1. Au$_3$Pd$_2$ (#71): HSE12 calculated band gap 0.00 eV
2. BiSbSTe$_2$ (#8), [010] axis strained uniaxially by +1%: RS-DDH calculated band gap 0.57 eV
3. Al$_3$N$_2$As (#119): DFT-HSE06 (remark: doubtful) calculated band gap 0.25 eV
4. Pb2ScTaO6 (P4/mmm): DFT-HSE06 calculated band gap 3.14 eV
5. Pb$_3$MgS$_2$Se$_2$ (#166): DFT-HSE06 calculated band gap 0.66 eV
6. AlAsSiS (#156): r2SCAN+D3(BJ) calculated band gap 1.34 eV
7. SrGeSO$_6$ (#149): DFT-HSE06 calculated band gap 5.74 eV
8. Ti$_4$ZnPd (#65): DFT-HSE06 calculated band gap 0.00 eV
9. ordered MoGe$_{0.5}$Sn$_{0.5}$ (#166): DFT-PBEsol calculated band gap 0.00 eV
10. ordered Ga$_{0.25}$In$_{0.75}$As$_{0.5}$P$_{0.25}$Sb$_{0.25}$ (#8): HSE12s calculated band gap 0.48 eV
11. SrO2 (C2/c), -1.5% biaxial strain in the (001) plane: DD-RSH-CAM calculated band gap 7.31 eV
12. PbGe$_3$ (#160): HISS calculated band gap 0.00 eV
13. CoRh2Pt (I-4m2): DFT-PBEsol calculated band gap 0.00 eV
14. rock-salt hafnium nitride (#225): SCAN calculated band gap 0.00 eV [experimental value: band gap 0 eV (a metal, no gap)]
15. zinc-blende cadmium selenide (#216): B3PW91 calculated band gap 1.77 eV [experimental value: band gap 1.7 eV (zincblende, 300 K)]
16. Al3ScO6 (R-3): GW (G0W0 from HSE06) calculated band gap 7.31 eV
17. LiYSe$_2$ (#166), with the lattice vectors of LiYS$_2$: DSH calculated band gap 1.86 eV
18. ZrHgS$_2$ (#166): WC calculated band gap 0.33 eV
19. NaLi$_2$P (#160): B3PW91 calculated band gap 1.65 eV
20. ordered In$_{0.6}$Ga$_{0.4}$As$_{0.8}$Sb$_{0.2}$ (#160), at a pressure of 4.5 GPa: DFT-HSE06 calculated band gap 0.00 eV
21. Ti$_3$Se$_2$S$_4$ (#12), at a pressure of 4 GPa: DFT-r2SCAN calculated band gap 0.00 eV
22. chalcopyrite CuTlTe$_2$, with the lattice vectors of CuInTe$_2$: DFT-PBEsol calculated band gap 0.00 eV [experimental value: unstrained CuTlTe2 (phase not stated): band gap 0.9 eV]
23. LaAg5 (F-43m): MN15-L calculated band gap 0.00 eV
24. In5As3Sb2 (I-4m2): DFT-HSE06 calculated band gap 0.16 eV [experimental value: InAs0.6Sb0.4 (random alloy without CuPt ordering, F-43m): band gap 0.12 eV (film, 13 K, photoluminescence)]
25. La$_3$P$_2$Se (#71), with the lattice vectors of La$_3$P$_2$S: DFT-PBEsol calculated band gap 0.00 eV
26. MgCuInS3 (Cm): GW (G0W0 from HSE06) calculated band gap 1.61 eV
27. InAl3P2SbAs (Amm2), at 3 GPa: HISS+SOC calculated band gap 0.61 eV
28. LaBi$_4$AgS$_8$ (#160): LC-ωPBE calculated band gap 6.05 eV
29. TaV2Ge6 (C222), on the lattice of TaNb2Ge6: DFT-r2SCAN calculated band gap 0.00 eV
30. ordered Ba$_{0.5}$Sr$_{0.5}$Te (#166): DFT-HSE06 calculated band gap 2.37 eV
31. ordered Si$_{0.75}$Ge$_{0.25}$O$_2$ (#1): r2SCAN+D3(BJ)-ATM calculated band gap 5.65 eV
32. Al4CO4 (Cmc21), +2.25% uniaxial strain along [001]: DD-RSH-CAM calculated band gap 6.55 eV